Simulation summary

Formula	Symmetry	Case	expt.	Theory	Remark	Result
W2O3S3	Cmm2	-	-	HSE06+D3(BJ)-ATM	doubtful: the step to a band edge, which was taken from another method's bands, may not hold here	calculated electronic band gap 0.00 eV
PdCo2Fe3	P4/mmm	-	-	GGA-PBEsol	-	formation energy from the elements -0.01 eV/atom
NiMo	P-6m2	-	-	SevenNet-0 (machine-learned potential)	doubtful: the cell is unstable against strain in DFT	C44 43.05 GPa; Poisson's ratio (Voigt–Reuss–Hill average) 0.461
Sc3BN4	Pm	-	-	LAK	-	directionally averaged hole effective mass (harmonic mean) 3.816 m0
SnHfSrBaO6	Pmmm	-1.6% [010] uniaxial strain	-	HSE06@PBE	-	calculated electronic band gap 5.39 eV
Zn2RbBO3H2	R32	lattice fixed to that of RbZn2BO3F2	-	r²SCAN	doubtful	directionally averaged hole effective mass (harmonic mean) 3.862 m0
MgGeN2	R-3m	-	-	PET-OMat-S (machine-learned potential)	-	B_0 189 GPa
CsCl-type LiAu	Pm-3m	-	-	GGA-PBEsol	-	density of states within about 0.2 eV of the Fermi energy 0.248 states/eV per atom
Hf2Ba2O5S	I4/mmm	-2.25% [110] uniaxial strain	-	GGA-PBE	-	cell volume per atom 16.2 Å3/atom
Al3PAs2	Cmc2_1	+3% strain along the [010] axis, no transverse cell relaxation	-	PBEsol+D3	-	CBM effective mass 0.31 m0
Mo3ZrCr4N8	Cm	-3.6% strain along the [010] axis, no transverse cell relaxation	-	GGA-PBEsol	-	mean nearest-neighbour (NN) spacing 2.025 Å; shortest Zr nearest-neighbour distance 2.166 Å; largest Zr–ligand distance in the first coordination shell 2.261 Å
RbH	Fm-3m	on the lattice of CsH	unstrained RbH (Fm-3m): optical gap 4.91 eV (at an unstated temperature, by optical transmission)	GGA-PBEsol	-	calculated direct band gap 2.768 eV